Simulation summary

Compound; Symmetry; System; Method; Remark; Result; lab value
wolframite-type magnesium tungstate; P2/c; -1% biaxial strain parallel to (010); MACE-MPA-0+D3(BJ) (machine-learned potential); -; V/N 11 A^3/atom; unstrained MgWO4 (P2/c): volume = 11.00 Å³/atom (diffraction)
antiperovskite Mn3PdN; Pm-3m; spins ferromagnetic; DFT (PBEsol); -; heat of formation -0.3 eV per atom; -
Mo2SSe3; -; 2D slab, uniaxial strain εxx = +1.5%, x ∥ shortest lattice vector; HSE06@PBE; -; computed band gap 2.1 eV; -
trigonal HfSnSO; P3m1; -; DFT-LDA; -; lowest zone-center optical phonon frequency (negative if imaginary) -39.15 cm-1; -
InGaSSe; -; 2D slab, +0.5% in-plane biaxial strain; MS2; -; electron band mass 0.22 m_0; -
fluorite-type nickel disilicide; -; -; DFT-LDA; -; lowest zone-center optical phonon frequency (negative if imaginary) 312.4 cm-1; -
orthorhombic Co2PtNi; Cmmm; -; DFT (PBEsol); -; "DOS within ~0.2 eV of EF 1.099 states/eV per atom; average band velocity magnitude at EF 3.203 10⁵ m/s; spin polarisation in the vicinity of the Fermi level -67.48 %; largest local magnetic moment (spin contribution) 1.714 Bohr magnetons"; -
NaYAsBr; R3m; at 2 GPa; DFT (PBE); -; V/N 26 A^3/atom; -
spinel zinc indate; -; -; DFT (PBE); -; "G_VRH 57.75 GPa; polycrystalline Young's modulus (Hill) 151.6 GPa; elastic modulus C11 194.7 GPa; elastic modulus C12 104.9 GPa; elastic modulus C44 68.36 GPa"; -
tetragonal CaSn2ZnO4; I4mm; (001) plane strained biaxially by +2%, remaining dimensions unchanged; PBE+D3(BJ); -; mean biaxial stress (tension positive) 2.640 GPa; -
trigonal Bi5SbTe6; P3m1; (0001) plane strained biaxially by +1.5%, remaining dimensions unchanged; GFN1-xTB (tight binding); -; "strain energy Es 5.565 meV per atom; mean biaxial stress (tension positive) 1.851 GPa"; -
VNi3Te8; -; sheet, +2.25% biaxial strain in its plane; r2SCAN meta-GGA; -; "DOS within ~0.2 eV of EF 0.395 states/eV per atom; spin polarisation in the vicinity of the Fermi level 31.89 %; largest local magnetic moment (spin contribution) 1.701 Bohr magnetons"; -
tetragonal Au2ZnSnSe4; I-42m; -; r2SCAN meta-GGA; doubtful: it includes the strain energy of another functional's geometry; E − E(I-4 ordering) 17.61 meV per atom; -
trigonal In5GaN6; P31m; [1-100] axis strained uniaxially by +3%; PET-OMAD-S (machine-learned potential); -; V/N 15 A^3/atom; -
tetragonal MnFePtNi; P4mm; -; r2SCAN meta-GGA; -; heat of formation -0.3 eV per atom; -
KYPdO3; Imm2; -; DFT (PBEsol); -; "cell parameter a 3.405 Å; lattice constant b 3.926 Å; unit cell dimension c 12.27 Å; density 5.718 g cm⁻³; nearest-neighbor distance averaged over all atoms 2.104 Å"; -
cubic Ni2VSb; Fm-3m; -; WC; -; magnetic moment per atom 0.4 μB per atom; -
hexagonal Co2OS; P-6m2; 10 GPa; DFT (PBEsol); -; V/N 10 A^3/atom; -
delta-cesium lead triiodide; Pnma; -; PET-OMat-S (machine-learned potential); -; heat of formation -1.2 eV per atom; formation enthalpy = -538.9 kJ/mol, or -1.117 eV/atom (solution calorimetry in DMSO)
monoclinic SrAl6HfO12; C2; +0.75% biaxial strain parallel to (001); SevenNet-l3i5+D3(BJ) (machine-learned potential); -; V/N 12 A^3/atom; -
wurtzite aluminum antimonide; -; -; DFT (PBEsol); -; computed smallest direct gap 0.962 eV; AlSb (zincblende, F-43m): smallest direct gap = 2.3 eV (295 K, critical point E0, electroreflectance)
trigonal GaAlBi2; P3m1; (0001) plane strained biaxially by +3%, remaining dimensions unchanged; DFT (PBEsol); doubtful; DOS within ~0.2 eV of EF 0.060 states/eV per atom; -
trigonal Zr5TaC4; P3m1; -; PET-OMat-S (machine-learned potential); -; heat of formation -0.7 eV per atom; -
cotunnite-type strontium hydride; Pnma; -; RPBE; -; electron band mass 0.64 m_0; -